Calculated properties

## Ge$_2$Au$_2$Te$_5$ in P-3m1, using the Ge$_2$Sb$_2$Te$_5$ cell parameters
HSEsol results
computed energy gap: 0.0 eV

## cubic molybdic oxide
BLYP+U results
computed energy gap: 0.2 eV
experiment: MoO3 (Pnma): band gap = 2.9 eV (crystalline)

## MoReS2Te2 in P-6m2, at 6 GPa
DFT-r2SCAN results
computed energy gap: 0.0 eV

## Cu3AsSe2S2 in Cmm2, on the lattice of Cu3TaSe2S2
DFT-r2SCAN results
computed energy gap: 0.0 eV

## Cd$_2$K$_3$Cl$_7$ in I4/mmm, using the K$_3$Mn$_2$Cl$_7$ cell parameters
DFT (LDA) results
computed energy gap: 2.3 eV

## TiZrBa$_2$O$_6$ in Fm-3m
WC results
computed energy gap: 2.3 eV
experiment: TiZrBa2O6 (alloy, Pm-3m): band gap = 3.3 eV (diffuse reflectance)

## Mn2SeSO8 in Amm2, +1% biaxial strain in the (001) plane
DFT-r2SCAN results
computed energy gap: 1.7 eV

## AuMnSb in F-43m
DFT-PBEsol results
remark: not the ground state
computed energy gap: 0.0 eV

## Au$_2$BrI in Amm2
HSE06+SOC results
computed energy gap: 0.0 eV

## Mo$_3$Nb in Cmmm
r²SCAN+SOC results
computed energy gap: 0.0 eV

## AlSiGeTaO$_8$ in I-4m2, (001) biaxial strain, ε = -0.5%
HSE06@PBE results
computed energy gap: 5.8 eV

## BST50 (BaSrTi$_2$O$_6$) in Fm-3m, (110) biaxial strain, ε = +2.4%
r²SCANh results
computed energy gap: 2.9 eV
experiment: Ba0.5Sr0.5TiO3 (alloy, Pm-3m): optical gap = 3.2 eV (film, spin-coated at 8000 rpm on Si(100), annealed 850 C, reflectance Tauc plot)

## 2H-tungsten diselenide, uniaxially strained by -3.6% along [0001], zero transverse strain
PBE+D3(BJ) results
computed energy gap: 0.7 eV
experiment: unstrained WSe2 (layer-type, P63/mmc): band gap = 1.2 eV

## SnSi7 in P3m1, +3.6% uniaxial strain along [0001], other dimensions held
DFT-PBEsol results
computed energy gap: 0.0 eV

## gamma-cuprous iodide
GW (G0W0@PBE) results
computed energy gap: 1.8 eV
experiment: band gap = 3.0 eV

## 1T-NiTe2 in P-3m1
optB88-vdW results
computed energy gap: 0.0 eV
experiment: band gap = 0 eV (a metal, no gap)

## Sb$_2$SeTe$_2$, sheet, ε = +1.5% along the shortest lattice translation, zero transverse strain
PBE0@PBE results
computed energy gap: 1.7 eV

## Sn$_2$PbBaO$_6$ in P4/mmm, P4/mmm atomic arrangement with 33% mixed pairs
HSE06@PBE results
computed energy gap: 2.4 eV

## gold dioxide (AuO$_2$) in Fd-3m
PBE+U results
computed energy gap: 0.0 eV

## 2H-SnS2 in P-3m1
HSE06@PBE results
computed energy gap: 2.1 eV
experiment: band gap = 2.2 eV (298 K, direct)

## cadmium selenide (CdSe) in P6$_3$/mmc
DFT-HSE06 results
computed energy gap: 1.2 eV
experiment: CdSe (P63mc): band gap = 1.8 eV (295 K)

## Pt$_2$Sn$_2$S$_7$Se in P3m1
PBE+D3(BJ) results
computed energy gap: 0.5 eV

## Fe$_4$ZrBaP$_4$ in C2/m, (100) biaxial strain, ε = +1.6%
revTPSS results
computed energy gap: 0.0 eV

## Ga$_2$GeSiO$_7$ in Cm
DFT-PBE results
computed energy gap: 2.5 eV

## PbScPBr$_2$ in P-6m2
WC results
computed energy gap: 1.1 eV

## CuAuCs$_6$O$_2$ in P-6m2
r²SCAN0 results
computed energy gap: 3.3 eV

## InAlN2 in P3m1
DFT-r2SCAN results
computed energy gap: 1.3 eV
experiment: Al0.5In0.5N (alloy, wurtzite, P63mc): optical gap = 2.56 eV (film, sputtered on sapphire, degenerate n-type 10^20-10^21 cm-3, Burstein-Moss shifted)

## sulphur (S) in P3$_2$21
DFT (LDA) results
computed energy gap: 1.4 eV
experiment: S (Fddd): band gap = 2.6 eV (300 K)

## RuWO$_4$ in Cmmm, (010) biaxial strain, ε = -1%
rev-vdW-DF2 results
computed energy gap: 0.0 eV

## ZrSiC2 in R3m, +2.4% biaxial strain in the (0001) plane
DFT (LDA) results
computed energy gap: 1.0 eV

## copper(II) oxide (CuO) in P4$_2$/mmc, +2% uniaxial strain parallel to [110]
AM05 results
computed energy gap: 0.0 eV

## Pt$_6$Ge$_2$Si in P-62m, +1% uniaxial strain parallel to [1-100]
DFT (LDA) results
computed energy gap: 0.0 eV